MoVSi (P-62m) by BLYP -> electronic DOS in a window of about ±0.4 eV centered on the Fermi energy 0.614 states/eV per atom
cubic double perovskite TaAlSr2O6, substitutional Ru on the Ta site, sublattice concentration 1/4 by MS0 -> net spin magnetisation per cell 3 μ_B, maximum local spin moment 1.954 μ_B
BaBS3 (P1), neutral S-site vacancy (site 1 of 6), supercell size: 30 atoms by HSE06 -> mean outward relaxation of the nearest neighbours around the defect -0.532 Å, max. displacement of host atoms 1.078 Å
WNbS4 (Cm), 2D sheet, 2 layers thick by r2SCAN+D3(BJ) -> mean nearest-neighbor separation 2.417 Å, distance between the outermost atomic planes 9.188 Å, average interlayer spacing 6.058 Å
PtHf3 (Pm-3n) by LDA -> electronic DOS in a window of about ±0.4 eV centered on the Fermi energy 1.067 states/eV per atom
cotunnite-type ZrO2 (Pnma) by HSE06 -> absorption edge at α = 10 μm⁻¹ 5.955 eV, spectral reflectance at 589 nm 15.87 %, refractive index at a wavelength of 589 nm 2.324, absorption index k at 589 nm 0.000, refractive index at a wavelength of 193 nm 3.270, absorption index k at 193 nm 0.409 [experimental value: ZrO2 (phase not stated): refractive index 2.1 (at 633 nm)]
Au2ScYGe2 (P3m1), substitutional Ni on the Au site (7-fold site), sublattice concentration 1/8 by PBEsol -> substitution energy E_sub -0.21 eV
NiIrY2B2N2 (P-4m2), neutral Ir-site vacancy, relative to the pure elements, supercell of 32 atoms by PET-OMat-S (machine-learned potential) -> formation energy E_f 3.03 eV
MoW2Ge3Si3 (110) surface (I4mm), thickness t = 4.6 Å by PBEsol -> calculated VBM–CBM gap 0.00 eV
Cu2NiPd (11-20) surface (R-3m), thickness t = 6.5 Å by r2SCAN (remark: doubtful: it includes the strain energy of another functional's geometry) -> E_surf 1.79 J/m^2
AlCu2Zr5 (100) surface (I4/mmm), thickness t = 8.6 Å by PBEsol -> calculated VBM–CBM gap 0.00 eV
Al3Cu3Ir2 (11-20) surface (P3m1), thickness t = 8.3 Å by HSE06 -> calculated VBM–CBM gap 0.00 eV
Nb2O5 (Pbam) by BLYP -> harmonic mean of the directional hole effective masses 5.091 m_0
ordered Hf0.2Zr0.8Zn (110) surface (P4/mmm), thickness t = 7.0 Å by optB88-vdW -> E_vac − EF 4.34 eV
Cu9SbAs2S12 (I-42m), substitutional P on the As site, sublattice concentration 1/4 by r2SCAN+SOC -> electronic DOS in a window of about ±0.4 eV centered on the Fermi energy 0.181 states/eV per atom
NiNbSi (Imma), neutral Ni-site vacancy, supercell size: 36 atoms by PBEsol -> electronic DOS in a window of about ±0.4 eV centered on the Fermi energy 0.681 states/eV per atom
AuCu3Ba4As4 (Imm2) by r2SCAN -> theoretical density 6.642 g/cc, mean nearest-neighbor separation 2.810 Å, unit-cell parameter a 4.400 Å, b-axis lattice constant 18.43 Å, lattice constant c 7.625 Å, Cu–neighbour distance averaged over the 3 closest atoms 2.516 Å
Ga2Cu3Mg (10-10) surface (P63/mmc), thickness t = 3.6 Å by r2SCAN+rVV10 (remark: doubtful) -> electronic DOS in a window of about ±0.2 eV centered on the Fermi energy 0.365 states/eV per atom
Mn6Ta5Hf (Cmmm) by PET-OMat-S (machine-learned potential) -> atomic volume 14.5 Å3/atom
Ta3Nb5As3P5 (Cm) by r2SCAN -> unit-cell parameter a 12.03 Å, b-axis lattice constant 3.380 Å, lattice constant c 13.50 Å
SnSrK2Br6 (R3), neutral Br-site vacancy (site 1 of 2), supercell size: 30 atoms by PBEsol+D3(BJ) -> net spin magnetisation per cell 1 μ_B, maximum local spin moment 0.710 μ_B
NaPSe3 (P-1), neutral Se vacancy (site 2 of 3), 30-atom cell, from the pure elements by SG4 -> formation energy E_f 0.63 eV
Ni2SeTe2 (P-1), (001) surface, 5.0 Å film by r2SCAN -> E_surf 0.24 J/m^2
zinc-blende InSb by r2SCAN -> atomic volume 35.3 Å3/atom [experimental value: volume 33.85 Å³/atom (diffraction)]